compound & symmetry & case & method & remark & result & lab value \\
\hline
ZnGa$_2$GeN$_4$ & No. 31 & aluminum replacing germanium (Al$_{Ge}$) & the study of a defect (r2SCAN, against HSE06's band edges, with one trapped carrier's self-interaction removed) & - & defect's formation energy in mid-gap, under the growth that favours it 0.99 eV & - \\
ThCN & No. 12 & no spin & DFT (r2SCAN) & - & shear modulus 36.7 GPa; Young's modulus 98.8 GPa & - \\
TcPd$_6$Au & No. 12 & - & DFT (PBEsol) & - & density 13.18 g/cm³; states at Fermi level 1.18 per eV per atom & - \\
TiFeCuSb(110) slab & No. 216 & - & DFT (r2SCAN) & - & surface energy 0.97 J/m² & - \\
KTlAl$_2$As$_4$S$_{10}$ & No. 1 & - & DFT (r2SCAN) & - & net magnetic moment 0.00 μB per atom & - \\
Ba$_2$CdS$_2$F$_2$ & No. 137 & - & G0W0 with spin-orbit coupling & - & computed band gap 4.04 eV & - \\
Pb$_5$O$_8$ & No. 12 & - & DFT (r2SCAN) & - & density 8.80 g/cm³; cohesive energy 3.88 eV/atom & Pb5O8 (phase not stated): density = 9.514 g/cm³ (tetragonal) \\
Sn$_2$W$_8$Se$_{11}$S$_{12}$ & No. 147 & - & hybrid DFT (HSE06) & - & computed band gap 0.79 eV & - \\
TiGeO$_4$ & No. 13 & - & r2SCANh & - & computed least direct gap 3.97 eV; density 5.33 g/cm³; energy above competing phases 33 meV/atom & - \\
β-TaON & - & - & DFT (r2SCAN) & - & elongation of the equilibrium shape 1.07; flatness of the equilibrium shape 1.13; share of the equilibrium shape on its main form of face 43 %; mean surface energy of the equilibrium shape 1.54 J/m²; formation energy of a 5 nm particle -2.043 eV per atom; sphericity of the equilibrium shape 0.90 & - \\
antifluorite Mg$_2$C & - & - & derived from a search for surface states (r2SCAN) & - & share of the crystal's semilocal gap that the face keeps 96 % & - \\
CsGdZnSe$_3$ & No. 63 & - & r2SCAN+rVV10 & - & volume 30.1 Å³ per atom & volume = 30.14 Å³/atom (153 K, diffraction) \\
La2MgTeSe3 & Pnma & - & DFT (r2SCAN) & - & formation energy -1.90 eV per atom & - \\
Al$_6$Ge$_5$ & No. 167 & - & DFT (r2SCAN) & - & formation energy 0.04 eV per atom & - \\
Ag$_2$W$_2$O$_7$ & No. 2 & - & hybrid DFT (HSE06) & - & computed band gap 2.86 eV & - \\
Zr$_{15}$SbO$_7$N$_{17}$ & No. 1 & neutral nitrogen vacancy (V$_{N}$) & DFT (r2SCAN) & - & change of the net moment by a vacancy 1 μB & - \\
CrMoO$_6$ & No. 11 & - & r2SCAN+U+rVV10 & - & bulk modulus 46 GPa & - \\
Y$_3$Si & No. 62 & element: Si & DFT (r2SCAN) & - & surface energy of the lowest termination of the easiest face 1.08 J/m²; work function of the lowest termination of the easiest face 3.11 eV; share of Si in the easiest face as seen from above 10 % & - \\
EuMn$_2$AsN(112) slab & No. 63 & - & DFT (r2SCAN) & on (112), N next to Mn, H to N & energy of NH3's fragments side by side in r2SCAN -1.57 eV & - \\
hollandite BaTi$_6$O$_{12}$(110) slab & No. 87 & - & DFT (r2SCAN) & - & adsorption energy of whole NH3 in r2SCAN -0.83 eV & - \\
Na$_{12}$(CN$_2$)$_5$ & No. 12 & - & r2SCAN+rVV10 & - & density 2.08 g/cm³; energy above competing phases 27 meV/atom; cohesive energy 4.24 eV/atom; states at Fermi level 0.05 per eV per atom & - \\
Cs$_{16}$Ag$_7$Bi$_8$InBr$_{48}$ & No. 225 & - & HSEsol & - & volume 35.7 Å³ per atom & - \\
ZnSnP$_2$ & No. 8 & - & DFT (r2SCAN) & - & bulk modulus 73 GPa & ZnSnP2 (chalcopyrite, I-42d): bulk modulus = 69.4 GPa (298 K) \\
Au$_4$Al$_3$(110) slab & No. 139 & - & DFT (r2SCAN) & - & work function 4.71 eV & - \\